Calculated properties

formula  space group  system  method  remark  volume per atom [Å³/atom]  observed
beta-CdP2  P43212  -  r2SCAN+D3(BJ)  -  23  volume 23.04 Å³/atom (diffraction)
orthorhombic TaPt2  Cmcm  -  SevenNet-0 (machine-learned potential)  -  17  volume 15.90 Å³/atom (diffraction)
PdPtZn10  C2/m  -  DFT (r2SCAN)  -  14  -
A15 Mo3Ir  -  under an applied pressure of 2.5 GPa  DFT-PBEsol  -  15  -
trigonal Cu2Co  P-3m1  -  DFT (r2SCAN)  doubtful  11  -
tetragonal Ta6WPt  I4/mmm  -  hybrid DFT (HSE06)  -  17  -
orthorhombic ordered TlI0.5Cl0.5  Amm2  +0.5% equibiaxial strain in (001)  r2SCAN+rVV10  -  35  -
trigonal InAl3P3Bi  P3m1  under an applied pressure of 1.5 GPa  hybrid DFT (HSE06)  -  24  -
orthorhombic Ir2RhAl3  Cmmm  -  HISS+SOC  -  13  -
T2-MgAl2C2  -  -  DFT (r2SCAN)  -  11  volume 11.49 Å³/atom (298 K, diffraction)
tetragonal Pt5GaP  P4/mmm  uniaxial strain ε = -3% along [110]  hybrid DFT (HSE06)  -  15  -
Zn5S2Se2Te  R3m  -1.5% biaxial strain in the (10-10) plane  DFT (r2SCAN)  -  22  -
monoclinic B3AsPSb  Cm  -  DFT (LDA)  -  14  -
eta-AuSn4  Ccce  -  DFT (r2SCAN)  -  26  AuSn4 (Aea2): volume 24.84 Å³/atom (diffraction)
InSnSb  P3m1  +0.75% uniaxial strain along [0001]  LAK  -  34  -
tetragonal Ti4Zn  I4/mmm  -  DFT (r2SCAN)  -  17  -
orthorhombic ScNbO4  Cmc21  +2.4% equibiaxial strain in (001)  DFT-PBEsol  -  13  -
SnSiO4  Cmmm  +2% biaxial strain in the (010) plane  MACE-MPA-0 (machine-learned potential)  -  11  -
Pb4SSe2Te  R3m  +3% biaxial strain in the (11-20) plane  r2SCANh  -  31  -
TaRhCu2  I-4m2  -  MACE-MPA-0 (machine-learned potential)  -  14  -
hexagonal Cu3Sb  P63/mmc  -  DFT (r2SCAN)  -  15  -
cubic YScCu2  Fm-3m  -  SCAN  -  19  -
AlNbO4  P2/c  -  MS0  -  10  -
GaAlB2P4  Amm2  -1% biaxial strain in the (001) plane  PET-MAD-S 1.6 (machine-learned potential)  -  15  -